First-principles data

| Compound | Symmetry | Functional | Remark | Top optical phonon [cm-1] | experimental value |
|---|---|---|---|---|---|
| monoclinic LuTiO₃Br | C2/m, no. 12 | HSE06 | without LO-TO splitting | 771 | - |
| MgF2 | Pbcn | r²SCAN | without LO-TO splitting | 525 | MgF2 (rutile, P42/mnm): highest zone-centre phonon 511.2 cm⁻¹ (single crystal, 300 K, Raman spectroscopy) |
| cubic Sr₄Al₆O₁₂Se | I4̄3m, no. 217 | HSE06 | without LO-TO splitting | 935 | - |
| BaSrO2 | R-3m | r²SCAN | without LO-TO splitting | 411 | - |
| rocksaline MgMoN₂ | - | HSE06 | without LO-TO splitting | 821 | - |
| inverse trirutile Cr₂WO₆ | P4₂/mnm, no. 136 | r²SCAN | without LO-TO splitting | 848 | - |
| GdNbO4 | C2/c | r²SCAN | without LO-TO splitting | 807 | - |
| orthorhombic CaY₂O₄ | Pnma, no. 62 | r²SCAN | without LO-TO splitting | 650 | - |
| trigonal BaNiTeO₆ | P312, no. 149 | r²SCAN+U | without LO-TO splitting | 696 | - |
| Bi6MoO12 | R-3 | r²SCAN | without LO-TO splitting | 771 | - |
| tetragonal AgTaN₂ | I4̄2d, no. 122 | r²SCAN | without LO-TO splitting | 950 | - |
| pyrochlore Sm₂Ti₂O₇ | - | GGA-PBEsol | without LO-TO splitting | 746 | - |